Simulation summary

crystal & symmetry & system & expt. & method & remark & result \\
\hline
BaCaO6Zr2 & Cmmm & - & - & DFT (PBE) & - & volume 14.5 Å³ per atom \\
CoIr & Pm & -3% biaxial strain in the (010) plane & - & DFT (PBE) & - & longest Co–neighbour distance in the first coordination sphere 2.718 Å; lattice strain perpendicular to the (010) planes 1.925 % \\
2H-silver & - & started as hcp & - & revTPSS & - & near-Fermi-level density of states (DOS, window half-width ≈ 0.2 eV) 0.289 states/eV per atom; mean Fermi velocity ⟨vF⟩ 12.87 10⁵ m/s \\
Cd8S7Se & P3m1 & - & - & vdW-DF2 & - & electron effective mass m* 0.08 m0 \\
Ge2SSe & R-3m & - & - & DFT (PBE) & - & ΔHf -0.22 eV/atom \\
YSc2N3 & P-3m1 & -1.5% biaxial strain in the (0001) plane & - & MACE-MPA-0 (machine-learned potential) & - & energy relative to the unstrained structure 7.746 meV/atom; average in-plane stress (tensile positive) -6.664 GPa \\
scandium nitride (ScN) & P6_3mc & on the lattice of GaN & ScN (Fm-3m): highest zone-centre phonon 340.7 cm⁻¹ (film, spectroscopic ellipsometry) & DFT (r2SCAN) & without LO-TO splitting & highest-frequency Γ mode without LO–TO splitting 748 cm^-1 \\
Al2GaP3 & P3m1 & - & - & DFT (PBEsol) & - & ΔHf -0.52 eV/atom \\
BrPPbSr & - & atomically thin sheet, on the lattice of SrPbPI & - & DFT (PBEsol) & doubtful & E_vac − E_CBM 4.84 eV \\
C5Si4Sn & P3m1 & - & - & GFN1-xTB (tight binding) & - & bulk elastic modulus 199 GPa \\
TlCaF3 & Pm-3m & on the lattice of CsCaF3 & - & DFT (PBEsol) & without LO-TO splitting & highest-frequency Γ mode without LO–TO splitting 375 cm^-1 \\
AlAs4GaIn2 & P-4m2 & - & - & DFT (r2SCAN) & without LO-TO splitting & highest-frequency Γ mode without LO–TO splitting 361 cm^-1 \\
Ba2ZrPbO6 & P4/mmm & - & - & DFT (r2SCAN) & - & volume 15.4 Å³ per atom \\
As4Ga3In & R3m & on the lattice of InGa3P4 & - & DFT (PBE) & - & nearest-neighbor distance averaged over all atoms 2.407 Å; average distance from the As site to its 4 nearest neighbors 2.437 Å \\
InN8Sc7 & R-3m & +2.25% shear strain between [0001] and [1-100] & - & DFT (PBE) & doubtful: the gap is so narrow that the bands may be inverted & hole conductivity effective mass (directional harmonic mean) 0.396 m0 \\
cubic hafnium pyrovanadate & Pa-3 & +0.8% biaxial strain in the (111) plane & - & DFT (PBEsol) & - & energy relative to the unstrained structure 0.698 meV/atom; average in-plane stress (tensile positive) 0.996 GPa \\
Mo3Se8Ta & Imm2 & -0.5% biaxial strain in the (010) plane & - & GFN1-xTB (tight binding) & - & volume 19.3 Å³ per atom \\
germanium nitride (Ge3N4) & I-43d & - & - & DFT (PBEsol) & doubtful & hole conductivity effective mass (directional harmonic mean) 1.503 m0 \\
CoNbV & Amm2 & - & - & DFT (PBE) & - & net magnetic moment μ 0.00 Bohr magnetons per atom \\
AlAsGaP & Pmc2_1 & at 1 GPa & - & HSE06@PBE & - & theoretical smallest valence-to-conduction band gap at the same k-point 2.032 eV \\
B2Co8LaY & P6/mmm & - & - & DFT (PBE) & - & theoretical Eg sampled on the k-grid (possibly larger than the full-zone gap, set to 0 when less than 0.1 eV) 0.00 eV \\
CHfSiTi & R3m & - & - & SCAN & - & near-Fermi-level density of states (DOS, window half-width ≈ 0.2 eV) 0.383 states/eV per atom; mean Fermi velocity ⟨vF⟩ 5.084 10⁵ m/s \\
Al5P2As3 & R3m & - & - & DFT (PBE) & - & volume 22.4 Å³ per atom \\
cubic perovskite yttrium orthoaluminate & - & - & - & PBEsol+D3(BJ)-ATM & - & hole conductivity effective mass (directional harmonic mean) 0.722 m0; GH 153.9 GPa; VRH-averaged elastic modulus E 374.9 GPa; relative energy vs. the R-3c polymorph 100.1 meV/atom; Poisson's ratio (Hill) 0.218 \\